Benchmark for rutile MnF2 (P42/mnm)

### Density
| source | value | notes |
|---|---|---|
| r2SCAN+rVV10 | 4 g/cm³ | calculated |
| r2SCAN | 3.953 g/cm³ | calculated |
| r2SCAN+U | 3.89 g/cm³ | calculated |
| PBE | 3.81 g/cm³ | calculated |
| HSE06 | 3.88 g/cm³ | calculated |
| r2SCAN+U+rVV10 | 3.94 g/cm³ | calculated |
| PBEsol | 3.942 g/cm³ | calculated |
| HSE06+D3 | 3.97 g/cm³ | calculated |
| measured | 3980 kg/m³, or 3.98 g/cm³ | tetragonal, 298 K |
| measured | 3.926 g/cm³ | rutile, 293 K, bulk density |

### Lattice thermal conductivity at 300 K
| source | value | notes |
|---|---|---|
| r2SCAN+U | 7.2 W/(m K) | calculated |
| measured | 7.7 W/(m K) | thermal conductivity, single crystal, along a, 300 K |

### Poisson's ratio
| source | value | notes |
|---|---|---|
| HSE06 | 0.348 | calculated |
| BEEF-vdW | 0.346 | calculated |
| PBE | 0.355 | calculated |
| rVV10 | 0.381 | calculated |
| SCAN | 0.364 | calculated |
| revPBE | 0.34 | calculated |
| r2SCAN | 0.366 | calculated |
| rev-vdW-DF2 | 0.364 | calculated |
| PBE0 | 0.348 | calculated |
| r2SCAN0 | 0.357 | calculated |
| LDA | 0.384 | calculated |
| PBEsol+U | 0.365 | calculated |
| optB88-vdW | 0.367 | calculated |
| PBEsol | 0.367 | calculated |
| measured | 0.343 | rutile, 298 K, Hill average from single-crystal elastic constants, resonance |
| measured | 0.346 | rutile, 298 K, Hill average from single-crystal elastic constants, ultrasonic pulse |

### C33
| source | value | notes |
|---|---|---|
| LDA | 176 GPa | calculated |
| HSE06 | 167 GPa | calculated |
| vdW-DF3-opt2 | 158 GPa | calculated |
| r2SCAN0 | 180 GPa | calculated |
| PBE+U | 149 GPa | calculated |
| BLYP | 147 GPa | calculated |
| r2SCAN | 168 GPa | calculated |
| PBE0 | 167 GPa | calculated |
| PBE | 150 GPa | calculated |
| revTPSS | 155 GPa | calculated |
| LAK | 177 GPa | calculated |
| rVV10 | 156 GPa | calculated |
| PBEsol | 161 GPa | calculated |
| AM05 | 154 GPa | calculated |
| measured | 165.3 GPa | 295 K, average of earlier room-temperature measurements |
| measured | 169.1 GPa | single crystal, 200 K, ultrasonic velocity |
| measured | 162.8 GPa | rutile, single crystal, ultrasonic light diffraction |
| measured | 167.6 GPa | rutile, single crystal, resonance frequency |

### Bulk modulus
| source | value | notes |
|---|---|---|
| r2SCAN+U, Reuss's bound at 300 K | 91.8 GPa | calculated |
| PBEsol | 94.26 GPa | calculated |
| PBE | 85.48 GPa | calculated |
| PBE0 | 91.1 GPa | calculated |
| r2SCAN | 97 GPa | calculated |
| HSE06 | 90.6 GPa | calculated |
| PET-OMat, Reuss's bound at 300 K, on a structure that the potential relaxed and DFT didn't | 77.5 GPa | calculated |
| LDA | 108 GPa | calculated |
| MS2 | 93.2 GPa | calculated |
| optB86b-vdW | 91.3 GPa | calculated |
| PBEsol, Reuss's bound at 300 K, on the crystal relaxed again in that | 89.6 GPa | calculated |
| CHGNet 0.3.0 (machine-learned potential) | 60.58 GPa | calculated |
| B3LYP | 88.2 GPa | calculated |
| RPA, on the r2SCAN+U structure | 97.7 GPa | calculated |
| measured | 89.81 GPa | rutile, 298 K, adiabatic, Hill average from single-crystal elastic constants, ultrasonic pulse |

### C13
| source | value | notes |
|---|---|---|
| SCAN | 83 GPa | calculated |
| HSEsol | 80.4 GPa | calculated |
| vdW-DF3-opt2 | 75.6 GPa | calculated |
| PBE | 68.9 GPa | calculated |
| LAK | 81.8 GPa | calculated |
| revPBE | 60.6 GPa | calculated |
| HSE06 | 72.5 GPa | calculated |
| MS2 | 78 GPa | calculated |
| PBEsol | 78.4 GPa | calculated |
| revTPSS | 74.6 GPa | calculated |
| PBE0 | 73 GPa | calculated |
| r2SCAN | 79.2 GPa | calculated |
| vdW-DF2 | 67.7 GPa | calculated |
| OFR2 | 81.5 GPa | calculated |
| measured | 70.9 GPa | 295 K, average of earlier room-temperature measurements |
| measured | 71 GPa | rutile, single crystal, resonance frequency |
| measured | 72.6 GPa | single crystal, 200 K, ultrasonic velocity |
| measured | 70.7 GPa | rutile, single crystal, 300 K, ultrasonic velocity |